DFT results

1. Cr47C48P [P-62m, #189], spin polarisation off: r2SCAN density 6.45 g/cm³, cohesive energy 5.42 eV/atom, states at Fermi level 0.321 per eV per atom
2. NiPd3Si4 [P21/m, #11], (001) surface plane, spin polarisation off: r2SCAN surface energy 1.43 J/m2
3. MgVO3 [P-1]: HSE06 calculated least direct gap 3.05 eV
4. ScCoC2 [P4/nmm, #129], (001) surface plane: r2SCAN adsorption energy of whole NH3 in r2SCAN -0.82 eV
5. Sc2MgGa2 [P4/mbm, #127]: r2SCAN volume 19.9 Å³/atom; vs expt.: volume 20.07 Å³/atom (293 K, diffraction)
6. BaIn2Te4 [Cccm, #66], V_Te^{0}: r²SCAN+rVV10 change of the net moment by a vacancy 0.00 μB
7. Ti2Nb2C3 [C2/m, #12], (31-1) surface plane: the study of adsorption in HSE06 (starting from r²SCAN's structures) adsorption energy of Cl by HSE06 -2.208 eV
8. beta-TaON [P21/c], interstitial F: r²SCAN, against HSE06's band edges defect's donor level, below the conduction-band bottom 1.75 eV, defect's acceptor level, above the valence-band top 1.37 eV, defect's deepest level, from the nearer band edge 1.37 eV
9. NiRhBe2 [Fm-3m], (110) surface, slab: large: RPBE adsorption energy of CO by RPBE -1.577 eV
10. Lu5Si3N [P63/mcm, #193]: r2SCAN formation energy -1.06 eV/atom
11. Ta3Si [P42/n, #86]: r2SCAN density 14.12 g/cm³, cohesive energy 7.62 eV/atom, states at Fermi level 0.494 per eV per atom; vs expt.: density 14.11 g/cm³ (PTi3 type)
12. Sc4FeAl3 [P4/mmm]: r2SCAN formation energy -0.36 eV/atom
13. Pt5Be4Cd [P4/mmm]: r2SCAN shear modulus 88 GPa, Young's modulus 230 GPa
14. PdSnSe2 [Pmn21, #31], (121) surface plane: RPBE surface energy 0.22 J/m2
15. Ca10Pb3Bi3 [P-62m, #189]: r²SCAN+rVV10 bulk modulus 35 GPa
16. ThAl12 [I4/mmm], (321) surface: r2SCAN surface energy 1.04 J/m2
17. FeCo7 [Fm-3m]: r²SCAN+rVV10 volume 10.8 Å³/atom
18. Hg4TeSeS2 [I-42m, #121]: r²SCAN+rVV10 density 7.79 g/cm³, energy above competing phases 46 meV/atom, cohesive energy 1.95 eV/atom, states at Fermi level 0.01 per eV per atom
19. TiSb2 [I4/mcm, #140]: r2SCAN bulk modulus 94 GPa; vs expt.: bulk modulus 91 GPa (CuAl2-type, resonant ultrasound spectroscopy)
20. zincblende AlP [F-43m, #216]: HSE06 volume 20.6 Å³/atom
21. Sc16O15 [R-3m, #166], (10-14) surface plane: r2SCAN (remark: on the ScO side of (10−14), with the saddle 0.54 eV below the gas) barrier to splitting gaseous NH3 in r2SCAN 0.00 eV
22. InNbO3 [C2/m, #12]: G0W0 with spin-orbit coupling calculated band gap 3.30 eV
23. Ti3AlO [Cmcm, #63]: r2SCAN bulk modulus 155 GPa
24. AlSiCN [P3m1, #156], spin polarisation off: r2SCAN formation energy -0.93 eV/atom
25. ScInTe3 [C2/m, #12]: HSE06 calculated least direct gap 0.85 eV, calculated band gap with spin-orbit coupling 0.67 eV
26. Ca4N2S [Pnma, #62], (001) surface plane: band alignment in G0W0 (on r²SCAN's bands) ionisation energy by G0W0 3.42 eV, electron affinity by G0W0 0.19 eV
27. ZrZnAl2 [P4/mmm], (100) surface: r2SCAN surface energy 1.81 J/m2
28. K3TaSe4 [I-43m, #217]: r²SCAN+rVV10 density 4.07 g/cm³, energy above competing phases 12 meV/atom, cohesive energy 4.04 eV/atom
29. Ca3Ni4Si4N3 [I4/mmm, #139]: r2SCAN volume 13.8 Å³/atom
30. NaCdBi [Pnma, #62]: PBEsol formation energy -0.24 eV/atom
31. MgHg3Te4 [I-42m, #121], (001) surface plane: r²SCAN+rVV10 surface energy 0.23 J/m2
32. MgTi5N6 [C2/m, #12]: r2SCAN density 5.07 g/cm³, energy above competing phases -8 meV/atom, cohesive energy 6.32 eV/atom, states at Fermi level 0.34 per eV per atom